Simulation summary

[rev-vdW-DF2] Al₄Ga₄Te₃SeS₄ in P3m1, No. 156, uniaxial [112̄0] strain of -1.5%: calculated electronic band gap = 0.85 eV
[MVS] orthopyroxene magnesium metagermanate: calculated electronic band gap = 4.25 eV; vs experiment: optical gap 5.68 eV (polycrystal, 295 K, diffuse reflectance)